Calculated properties

optB88-vdW run on Ca(OH)2 in P-3m1 finished: incompressibility = 39 GPa [experiment: bulk modulus 33 GPa]
HSE06+D3 run on post-perovskite CaPtO₃ finished: incompressibility = 185 GPa
PBE+D3 run on barite (BaSO₄) finished: incompressibility = 55 GPa [experiment: bulk modulus 55 GPa (barite, 298 K, adiabatic, Voigt-Reuss-Hill average)]
PBE0 run on fluorite EuF₂ finished: incompressibility = 70 GPa [experiment: bulk modulus 64.4 GPa (fluorite, 300 K, adiabatic, ultrasonic pulse)]
GGA-PBE run on ErPdBi in F4̄3m finished: incompressibility = 81 GPa
RPA run on B1 BaSe, using the r2SCAN-rVV10 relaxed structure finished: incompressibility = 41 GPa [experiment: bulk modulus 43.4 GPa]
r²SCANh run on K₂Mg(CO₃)₂ in R3̄m finished: incompressibility = 65 GPa [experiment: bulk modulus 57 GPa (single crystal, synchrotron single-crystal XRD in a diamond-anvil cell)]
BLYP run on antifluorite Be₂C finished: incompressibility = 196 GPa
revPBE+D3 run on CsH2PO4 in P21/m finished: incompressibility = 21 GPa
RPA run on CoCO3 in R-3c, on the r2SCAN+U structure (remark: Reuss's bound; only a stand-in for this quantity) finished: incompressibility = 130 GPa [experiment: bulk modulus 125 GPa (calcite structure, powder, 300 K, high-pressure energy-dispersive XRD)]
r²SCAN+D4, Reuss's bound, as under hydrostatic pressure run on strontianite (SrCO₃) finished: incompressibility = 64 GPa [experiment: bulk modulus 62 GPa (powder, high-pressure X-ray diffraction)]
r²SCANh, Reuss's bound, as under hydrostatic pressure run on monoclinic ZrO₂ finished: incompressibility = 180 GPa [experiment: bulk modulus 159 GPa (powder, 298 K, synchrotron X-ray diffraction under hydrostatic pressure)]
vdW-DF-cx run on hexagonal CdS finished: incompressibility = 60 GPa [experiment: bulk modulus 62 GPa]
MS2 run on ilmenite-type MgTiO₃ finished: incompressibility = 180 GPa [experiment: bulk modulus 161 GPa (single crystal, high-pressure single-crystal X-ray diffraction)]
r²SCAN+D4 run on CaO finished: incompressibility = 119 GPa [experiment: bulk modulus 111 GPa (lime, 298 K, isothermal)]
revTPSS run on CuH in P6₃mc finished: incompressibility = 124 GPa [experiment: bulk modulus 72.5 GPa (298 K, DAC XRD compression)]
LAK run on NaCl-type SnTe finished: incompressibility = 35 GPa [experiment: bulk modulus 43.5 GPa (cubic, 300 K)]
RPBE run on B2 CoAl in Pm-3m finished: incompressibility = 170 GPa [experiment: bulk modulus 162 GPa (CsCl type)]
vdW-DF2 run on rock-salt KCl in Fm-3m finished: incompressibility = 20 GPa [experiment: bulk modulus 18.1 GPa (295 K, Voigt-Reuss-Hill average of measured elastic constants)]
HSE06+D3 run on CsCl-type LaAg finished: incompressibility = 59 GPa [experiment: bulk modulus 48.9 GPa (270 K, from measured elastic constants)]
HSE06 hybrid DFT run on antifluorite Na2S in Fm-3m finished: incompressibility = 30 GPa [experiment: bulk modulus 49.4 GPa (antifluorite)]
r2SCAN meta-GGA run on Si finished: incompressibility = 97 GPa [experiment: bulk modulus 99 GPa (diamond)]
r²SCAN0, Reuss's bound, as under hydrostatic pressure run on BaFeSi₄O₁₀ in P4/ncc finished: incompressibility = 86 GPa [experiment: bulk modulus 62 GPa (gillespite I (tetragonal), single crystal, isothermal, static compression)]
HSE06 hybrid DFT run on garnet-type Co₃Al₂Si₃O₁₂ finished: incompressibility = 181 GPa
BEEF-vdW run on CsCl-type TmCd in Pm-3m finished: incompressibility = 59 GPa
r²SCAN+D4 run on alunite (KAl₃(SO₄)₂(OH)₆) finished: incompressibility = 69 GPa
r²SCAN, Reuss's bound at 300 K run on CoP₃ in Im3̄ finished: incompressibility = 152 GPa [experiment: bulk modulus 152 GPa (skutterudite)]
r2SCAN meta-GGA run on FeSiO3 in Pbca finished: incompressibility = 88 GPa [experiment: bulk modulus 100 GPa (orthoferrosilite)]
RPBE run on InAs finished: incompressibility = 44 GPa [experiment: bulk modulus 58 GPa]
MS2, Reuss's bound, as under hydrostatic pressure run on LaPO₄ in P2₁/c finished: incompressibility = 110 GPa [experiment: bulk modulus 125 GPa (single crystal, high-pressure single-crystal X-ray diffraction)]
r²SCANh run on HoVO4 in I41/amd finished: incompressibility = 151 GPa [experiment: bulk modulus 143 GPa (powder, high-pressure X-ray diffraction in argon)]
SCAN run on C54 TiSi₂ in Fddd finished: incompressibility = 150 GPa [experiment: bulk modulus 148.9 GPa (single crystal, Hill average of Nakamura's measured elastic constants)]